Computed values

[DFT-PBEsol] monoclinic Sr2Ge3Se8 in C2/m, 1 GPa: volume = 26 Å³/atom
[GAM] D019 Fe3Ga in P6_3/mmc: volume = 13 Å³/atom [experiment: Fe3Ga (Pm-3m): volume 12.45 Å³/atom (diffraction)]
[DFT-PBEsol] pyrochlore In2Si2O7, ε_biax = +1% in the (001) plane (remark: doubtful): hole mass (harmonic mean over directions) = 1.585 m_e
[G0W0+BSE] tetragonal Ca2ZrTiO6 (calcium zirconium titanium oxide) in P4/mmm: refractive index at 589 nm with excitons = 2.214
[DFT (LDA)] hexagonal CaRh3Ge2 (calcium rhodium germanide) in P6/mmm, -3% uniaxial deformation along [0001], cell otherwise fixed (remark: doubtful: the k-mesh, or the interpolation on it, may be too coarse): density of states within about 0.2 eV of the Fermi level = 0.306 states/eV per atom
[PBEsol+SOC] tetragonal GdAgSe2 (gadolinium silver selenide) in I4_1md: largest spin moment on one atom = 6.695 μB, largest orbital moment on one atom, in size = 0.064 μB
[DFT-PBEsol] Ga2InAs2Sb in P3m1: formation energy = -0.2 eV/atom
[hybrid DFT (HSE06)] Ti3Co2Au3 in P-62m: calculated band gap = 0.0 eV
[QSGW] rock-salt YN in Fm-3m, +1.6% biaxial strain in the (110) plane: calculated smallest direct gap = 1.854 eV [experiment: unstrained YN (Fm-3m): smallest direct gap 1.45 eV (powder, optical absorption edge)]
[MACE-MPA-0 (machine-learned potential)] tetragonal Ti4Ag3AuHg8 intermetallic in I4/mmm: elastic constant C44 = 43.91 GPa, Poisson's ratio (Hill average) = 0.350, longitudinal speed of sound in a polycrystal = 3.132 km/s, transverse speed of sound in a polycrystal = 1.504 km/s, elastic Debye temperature = 186.2 K
[DFT-PBEsol] monoclinic HfZrTiN2 (hafnium zirconium titanium nitride) in Cm: volume = 13 Å³/atom
[r²SCAN+D3(BJ)] monoclinic C7H8Te in P2_1: hole mass (harmonic mean over directions) = 2.424 m_e
[DFT (r2SCAN)] Cu2HgSiS2TeSe in P1, -4.5% biaxial strain in the (001) plane, other dimensions held: energy relative to the unstrained cell = 47.02 meV/atom, mean in-plane stress, positive in tension = -8.214 GPa
[MS-PBEl] monoclinic CrPd2Cu6 intermetallic in C2/m: density of states within about 0.2 eV of the Fermi level = 0.400 states/eV per atom, spin polarisation near the Fermi level = 15.57 %, largest spin moment on one atom = 3.244 μB
[DFT-PBEsol] hexagonal NiCo6Ge (nickel cobalt germanide) in P-6m2, ε_biax = +0.75% in the (0001) plane: magnetic moment = 1.2 μB/atom
[HSE12s] tetragonal Ti2WP2 (titanium tungsten phosphide) in P4/mbm, at the lattice parameters of Ti2WB2: calculated band gap = 0.0 eV
[PET-OMAD-S+D3(BJ) (machine-learned potential)] monoclinic In3GaTeSe3 in Cm: volume = 27 Å³/atom
[DFT (r2SCAN)] triclinic Ti2Ta2Ru2Co3Ni3 in P1: formation energy = -0.2 eV/atom
[AK13] rhombohedral CoCl3 (cobalt chloride) in R-3: calculated smallest direct gap = 1.781 eV
[r²SCAN+rVV10] monoclinic Cs2H2Te in C2/c, (010) plane strained biaxially by +2%, remaining dimensions unchanged (remark: doubtful): hole mass (harmonic mean over directions) = 2.533 m_e
[DFT (r2SCAN)] tetragonal RuMn2Al3 intermetallic in P4/mmm (remark: doubtful): formation energy = -0.5 eV/atom
[WC] tetragonal Sr3Sc2O6 (strontium scandium oxide) in I4/mmm: formation energy = -3.4 eV/atom
[PET-OMat-S (machine-learned potential)] hexagonal Mn2Fe9Co intermetallic in P-6m2: formation energy = 0.0 eV/atom
[DFT (LDA)] BeCdZnSe3 in Imm2: calculated smallest direct gap = 1.262 eV